First-principles data

According to PBEsol+DMFT, orthorhombic Zr3NiO (Cmcm) has a largest screened d-shell local moment in the paramagnetic phase of 0.050 μ_B, a max. instantaneous d moment of 1.059 μ_B and a QP mass enhancement of 1.057. According to HSE, cubic BaSrZrPdO6 (F-43m) has a bulk elastic modulus of 174 GPa. According to GGA-PBEsol, cubic K2HfTeO6 (Fm-3m) (-2.4% uniaxial strain along [001]) has a lowest zone-center optical phonon frequency (negative if imaginary) of 105.5 cm^-1, an average high-frequency dielectric constant of 4.201, a mean long-wavelength refractive index of 2.050 and a birefringence (n_e − n_o) of -0.011. According to PET-MAD-S 1.6 (machine-learned potential), rhombohedral GaAl2B2P5 (R3m) has a bulk elastic modulus of 104 GPa. At the GGA-PBEsol level, orthorhombic InGaB2As4 (Amm2) shows a bulk elastic modulus of 87 GPa. According to LAK, orthorhombic Ta2NbSb (Ama2) (remark: doubtful: it includes the strain energy of another functional's geometry) has a heat of formation of -0.2 eV/atom. According to vdW-DF3-opt1, trigonal Sn3Ge2S10 (P-3m1) (-0.8% biaxial strain in the (0001) plane) has a ΔE vs. the undeformed cell of 1.401 meV per atom and a half-trace of the in-plane stress tensor (compression negative) of -1.277 GPa. According to r2SCAN+SOC, monoclinic Y2S3 (C2/c) has a V/N of 26 Å3/atom. Experimentally, Y2S3 (P21/m) has a volume of 23.57 Å³/atom (293 K, diffraction).